DFT (r2SCAN) gives rhombohedral ZnHg₂MgSe₄ (space group R3m, #160) (uniaxial [0001] strain of +1.6%) a frequency of the lowest Γ-point optical mode (negative values denote imaginary frequencies) of 20.09 cm^-1.
PET-OMat-S (machine-learned potential) predicts that GaAs (gallium arsenide) (+1.5% [110]/[001] shear strain) has a strain energy of 0.883 meV per atom and a τ of 0.759 GPa.
MACE-MPA-0 (machine-learned potential) predicts that hexagonal LiCsS (space group P6̄m2, #187) has a frequency of the lowest Γ-point optical mode (negative values denote imaginary frequencies) of 85.12 cm^-1.
DFT (PBEsol) predicts that K3TaSeTe3 (space group R3m) (+2.4% uniaxial strain along [1-100], other dimensions held) (remark: without LO-TO splitting) has a highest optical phonon frequency at Γ of 279 cm^-1.
r2SCAN+D3(BJ) predicts that Cu2ZrCl6 (space group R3) (remark: doubtful) has a hole effective mass (harmonic mean over directions) of 2.352 m0.
DD-r2SCANH gives tetragonal Ag₂WS₄ (silver tungsten sulfide) (space group I4̄2m, #121) a theoretical minimum direct band gap of 2.829 eV.
DFT (PBEsol) gives tetragonal Bi₂MgSrK₂ (space group P4̄m2, #115) an average electron effective mass of 0.09 m0.
DFT (r2SCAN) gives orthorhombic Ni₆Lu₂YCa₃ (space group Cmmm, #65) a mean density of states in a window of roughly ±0.4 eV centred on E_F of 0.581 states/eV per atom.
PET-OMat-S (machine-learned potential) gives tetragonal Zn₂GeSiN₄ (space group I4̄, #82) an E_form of -0.54 eV atom⁻¹.
MS2 gives trigonal ZnLiSBr (space group P3m1, #156) (keeping the LiCdSBr lattice) a theoretical minimum direct band gap of 2.144 eV.
r2SCAN+D3(BJ)-ATM predicts that tetragonal SnMg₄SiO₈ (space group I4̄, #82) (remark: doubtful) has a hole effective mass (harmonic mean over directions) of 3.533 m0.
optB88-vdW gives hexagonal LaHI₂ (space group P6₃/mmc, #194) a theoretical energy band gap of 2.80 eV.
TM gives trigonal Ga₂Fe₂Ge (space group P3̄m1, #164) (remark: not the ground state) an E_form of -0.16 eV atom⁻¹.
hybrid DFT (HSE06) gives tetragonal Ru₂LaAgGe₂ (space group P4mm, #99) a mean atomic volume of 19.3 Å³/atom.
SevenNet-l3i5 (machine-learned potential) gives Ir5Cu (space group P4/mmm) an E_form of 0.03 eV atom⁻¹.
hybrid DFT (HSE06) gives trigonal NaGeO₆I (space group P312, #149) a mean atomic volume of 12.6 Å³/atom.
HSEsol gives tetragonal CuPtBa₂N (space group P4/mmm, #123) (remark: without LO-TO splitting) a highest optical phonon frequency at Γ of 843 cm^-1.
r2SCAN-L gives orthorhombic Pt₃Ir (space group Pmmm, #47) a mean atomic volume of 15.4 Å³/atom.
MACE-MPA-0 (machine-learned potential) predicts that β-Si3N4 (space group P63/m) (-1.5% uniaxial strain along [11-20]) has a mean atomic volume of 10.5 Å³/atom. Experiment gives unstrained Si3N4 (P63/m) a volume of 10.40 Å³/atom (295 K, diffraction).
MACE-MPA-0 (machine-learned potential) predicts that HfGe2 (space group Cmcm) (-3% biaxial strain in the (010) plane) has a mean atomic volume of 17.3 Å³/atom. In the lab, unstrained HfGe2 (Cmcm) shows a volume of 18.03 Å³/atom (diffraction).
DFT (LDA) gives MgCuSn (space group F-43m) a mean atomic volume of 18.7 Å³/atom. In experiments on it, the volume is 20.09 Å³/atom (diffraction).
DFT (LDA) gives orthorhombic TlK₂Cl₃ (space group Immm, #71) (remark: without LO-TO splitting) a highest optical phonon frequency at Γ of 164 cm^-1.
hybrid DFT (HSE06) predicts that BeZnSeTe (space group P3m1) has a theoretical minimum direct band gap of 2.303 eV.
PBEsol+SOC gives Mn3Pb (space group Fm-3m) (remark: not the ground state) a theoretical energy band gap of 0.00 eV.